Computed values

Q: What does HSE06 give for MoZrO$_{4}$(100) surface (space group No. 65) (d$_{slab}$ = 13.4 Å)?
A: The highest spin moment of any atom is 1.255 Bohr magnetons.

Q: What does mBEEF give for a free-standing 2D crystal of rhombohedral CrCl$_{3}$ (1-layer-thick film)?
A: The highest spin moment of any atom is 3.007 Bohr magnetons.

Q: What does LDA give for neutral antisite In on the As sublattice (InAs) (next to 4 Ga) in Ga$_{2}$In$_{4}$P$_{3}$As$_{3}$ (space group No. 115) (24 atoms/cell)?
A: The highest spin moment of any atom is 0.020 Bohr magnetons.

Task: estimate the rVV10 result for a substitutional Se impurity at the I site (SeI) in CaI$_{2}$ (space group No. 166) (1-in-24 replacement) (remark: doubtful: differences from other cells or methods may come from unequal k-meshes, smearings or other settings).
Answer: highest spin moment of any atom 0.557 Bohr magnetons

Task: estimate the mBEEF result for Fe$_{2}$BaB$_{2}$O$_{7}$ (space group No. 155) (remark: not the ground state).
Answer: highest spin moment of any atom 4.102 Bohr magnetons

Q: What does TM give for ilmenite-type TiNiO$_{3}$ (remark: not the ground state)?
A: The highest spin moment of any atom is 1.595 Bohr magnetons.
When it is measured, the ordered moment is 2.25 μB (for Ni).

Q: What does HSE06 give for FeSrO$_{2}$Cl(100) surface (space group No. 12) (d$_{slab}$ = 9.5 Å) (remark: not the ground state)?
A: The highest spin moment of any atom is 4.046 Bohr magnetons.

Task: estimate the PBEsol+U result for Mo$_{2}$FeKO$_{8}$ (space group No. 164).
Answer: highest spin moment of any atom 4.410 Bohr magnetons

Task: estimate the mBJ result for a substitutional Hf impurity at the vanadium site ($\mathrm{Hf_{V}}$) in α-V$_{2}$Zn$_{3}$O$_{8}$ (1-in-4 replacement).
Answer: highest spin moment of any atom 0.176 Bohr magnetons

Q: What does r2SCAN give for huntite-type Al3B4O12Tm?
A: The highest spin moment of any atom is 1.954 Bohr magnetons.

Task: estimate the r2SCAN result for a neutral In vacancy (VIn) (site 5 of 5) in In$_{5}$ScN$_{6}$ (space group No. 156) (36 atoms/cell) (remark: doubtful).
Answer: highest spin moment of any atom 0.559 Bohr magnetons

Q: What does SCAN give for NiMg$_{3}$O$_{4}$ (space group No. 65)?
A: The highest spin moment of any atom is 1.660 Bohr magnetons.

Task: estimate the HSE06 result for MnNbLaGe$_{2}$(100) surface (space group No. 119) (d$_{slab}$ = 4.0 Å).
Answer: highest spin moment of any atom 3.645 Bohr magnetons

Task: estimate the PBEsol result for WZrMn$_{2}$O$_{8}$(010) surface (space group No. 65) (d$_{slab}$ = 10.5 Å) (remark: not the ground state).
Answer: highest spin moment of any atom 3.326 Bohr magnetons

Q: What does r2SCAN+rVV10 give for CrOF$_{3}$ (space group No. 76)?
A: The highest spin moment of any atom is 0.929 Bohr magnetons.

Task: estimate the r2SCAN result for MnLiCs$_{2}$O$_{4}$ (space group No. 36).
Answer: highest spin moment of any atom 1.548 Bohr magnetons